DFT results

According to PET-OMat-S (machine-learned potential), BPd2 in I4/mcm (cell parameters taken from Co2B) has a compression modulus of 887 GPa.

At the PET-OMat-S (machine-learned potential) level, GaNi5Ti4 in P4/mmm shows a compression modulus of 153 GPa.

At the SevenNet-l3i5 (machine-learned potential) level, BiLaRb2S4 in P2/m shows a compression modulus of 37 GPa.

According to PBEsol, Ni2Ta3 in I4/mmm has a compression modulus of 222 GPa.

At the SevenNet-l3i5 (machine-learned potential) level, Al2Ir2NiSiTi3 in Amm2 shows a compression modulus of 187 GPa.

According to PET-OMAD-S (machine-learned potential), ScPt5Sn2 in I4/mmm has a compression modulus of 163 GPa.

At the PET-OMat-S (machine-learned potential) level, Co2MgZr in Fm-3m shows a compression modulus of 128 GPa.

According to rev-vdW-DF2, F5KPb2 in I4/mmm has a compression modulus of 28 GPa.

According to rev-vdW-DF2, In4Se7Sn in P-3m1 has a compression modulus of 38 GPa.

According to r²SCAN, Si3U in Pm-3m has a compression modulus of 137 GPa.

At the PET-MAD-S 1.6 (machine-learned potential) level, Nb3Ta4 in P6/mmm shows a compression modulus of 154 GPa.

According to PBEsol, CoGaAl2 in Cmcm has a compression modulus of 118 GPa.

According to PBEsol, Ba2GaO6W in Fm-3m has a compression modulus of 173 GPa.

At the MACE-MPA-0 (machine-learned potential) level, CoPdRu2 in P4/mmm shows a compression modulus of 258 GPa.

At the PBEsol level, Al2PtSr in P21/m shows a compression modulus of 64 GPa.

According to PET-OMAD-S (machine-learned potential), TiZrW2C4 in P2/m has a compression modulus of 290 GPa.

According to r²SCAN, Ga3MnY2Zn4 in P-4m2 has a compression modulus of 86 GPa.

At the r²SCAN level, Mg3Ru2In2 in R-3m shows a compression modulus of 90 GPa.

At the PET-OMAD-S (machine-learned potential) level, As2In3Sb in Immm shows a compression modulus of 60 GPa.

According to MACE-MPA-0 (machine-learned potential), GeSc4Te3 in Cmmm (Immm-ordered, unlike-pair fraction 42%) has a compression modulus of 61 GPa.

According to rVV10, AgBr12Sb2 in P-1 has a compression modulus of 19 GPa.

At the PBEsol level, Ga2S3TeTl2 in Pm shows a compression modulus of 33 GPa.

At the PET-OMat-S (machine-learned potential) level, N8SiSn5 in R-3m shows a compression modulus of 168 GPa.

At the PET-MAD-S 1.6 (machine-learned potential) level, HgBe4SSe4 in R3m shows a compression modulus of 69 GPa.

At the SevenNet-0 (machine-learned potential) level, Ni3Al in I4/mmm shows a compression modulus of 180 GPa. In the lab, Ni3Al (Pm-3m) shows a bulk modulus of 171 GPa.

At the r²SCAN level, Pt shows a compression modulus of 273 GPa. When it is measured, the bulk modulus is 276.4 GPa (300 K, isothermal, reduced from shock-wave data).

According to PBEsol, BaGe2 in P6/mmm has a compression modulus of 43 GPa.

At the r²SCAN level, AlCoMnRh in P-42m shows a compression modulus of 168 GPa.

According to r²SCAN, BiNbO6Pb2 in C2/m has a compression modulus of 122 GPa.

According to MACE-MPA-0 (machine-learned potential), Ca3O6Ta in C2/m has a compression modulus of 100 GPa.

At the PBEsol level, Ca2N2Sn in C2/m shows a compression modulus of 80 GPa.

According to Stillinger-Weber (force field), Cd4S3Te in Pm has a compression modulus of 56 GPa.